DFT results

CrRh4CoAl2 (P4/mmm) by SevenNet-l3i5 (machine-learned potential) -> lowest zone-centre optic mode frequency (negative when imaginary) 94.22 cm-1
Cu4BeS5 (R3m) by MACE-MPA-0 (machine-learned potential) -> average volume per atom 17.3 A^3/atom
Ti6IrBi (Pm-3), at 6 GPa by PBEsol (remark: doubtful: the average over energy may be far from the value at the Fermi level itself, and can even change the other way) -> electronic density of states near the Fermi level (within about 0.2 eV) 1.100 states/eV per atom
In2Co2Pd3 (C2/m), biaxially strained by -1.5% in the (100) plane by PET-OMat-S (machine-learned potential) -> elastic strain energy 2.688 meV per atom, average in-plane stress (tensile positive) -1.916 GPa
NiMnZr6 (I4/mmm) by PBEsol -> average volume per atom 18.8 A^3/atom
W2TiS2Se4 (P3m1) by PBEsol+DMFT -> largest lasting magnetic moment of any d shell in the paramagnetic regime 0.096 μ_B, largest instantaneous d-shell magnetic moment 1.464 μ_B, ratio of the quasiparticle effective mass to the band mass 1.074
GaTlLi2Se4 (Aem2) by r2SCAN (remark: doubtful: it includes the strain energy of another functional's geometry) -> ΔHf -0.87 eV per atom
Al3CuRh4 (Pmmm), under 3 GPa by PET-OMAD-S (machine-learned potential) -> average volume per atom 12.7 A^3/atom
PtHf2S6 (C2/m), under 6 GPa by HSE06+D3(BJ) -> calculated Eg (direct) 1.140 eV, hole effective mass (harmonic mean over directions) 0.610 m₀
Pd5Ti3 (P4/mmm), under uniaxial strain of -1.2% in the [100] direction by r2SCAN -> lattice constant c 11.47 Å, crystal density 9.148 g/cm^3, mean NN distance 2.658 Å, shortest Pd–X distance (X in the first shell) 2.606 Å, distance from Pd to its farthest first-shell neighbor 3.306 Å, strain averaged over the two transverse directions 0.537 % [experiment: unstrained Pd5Ti3 (tetragonal tP8, P4/mmm): a = 3.263, c = 11.436 Å]
MgTiSi2O7 (C2) by LDA -> calculated Eg (direct) 3.266 eV
SnTi4S10 (C2/m) by LDA (remark: doubtful: it includes the strain energy of another functional's geometry) -> ΔHf -1.30 eV per atom
AlMn2B2 MAB phase, +2% uniaxial deformation along [001], cell otherwise fixed by PBEsol+DMFT -> largest lasting magnetic moment of any d shell in the paramagnetic regime 0.554 μ_B, largest instantaneous d-shell magnetic moment 1.903 μ_B, ratio of the quasiparticle effective mass to the band mass 1.709
epsilon-InSe, under uniaxial strain of +3.6% in the [11-20] direction by GW (G0W0 from HSE06) -> calculated E_gap 1.26 eV [experiment: unstrained InSe (P-6m2): band gap = 1.31 eV (4 K, near-band-edge photoluminescence peak)]
CuLa3 (Pnma) by BEEF-vdW (remark: doubtful: it includes the strain energy of another functional's geometry) -> ΔHf -0.08 eV per atom
Ga2Te5 (C2/m) by r2SCAN -> ΔHf -0.03 eV per atom
CaScMn2Ge2 (P-3m1), spins parallel by AM05 -> electronic density of states near the Fermi level (within about 0.4 eV) 0.878 states/eV per atom, spin polarization P close to the Fermi level -50.06 %, highest spin magnetic moment among all atomic sites 2.955 μ_B
C14H16Cu2N8S4 (P-1), under 2 GPa by rVV10 (remark: without LO-TO splitting) -> maximum zone-center phonon frequency (no LO-TO splitting) 3453 cm-1
CaBaNH (P63mc), under uniaxial strain of -1.2% in the [0001] direction by HSE06 -> average volume per atom 19.2 A^3/atom
K2BaSiSe4 (I-42m) by SG4 -> ΔHf -1.11 eV per atom
Cd5PbS4Se2 (P3m1) by PET-OMat-S (machine-learned potential) -> average volume per atom 28.7 A^3/atom
AgLuS2 (I41md), under 1.5 GPa by SCAN -> average electron effective mass 0.27 m₀
Al2Y6O (Fm-3m) by TM -> electronic density of states near the Fermi level (within about 0.2 eV) 0.821 states/eV per atom
ScSb3Se6 (R-3m), -0.5% biaxial strain in the (0001) plane by r2SCAN+rVV10 -> perpendicular strain ε⊥ along the (0001) normal 0.430 %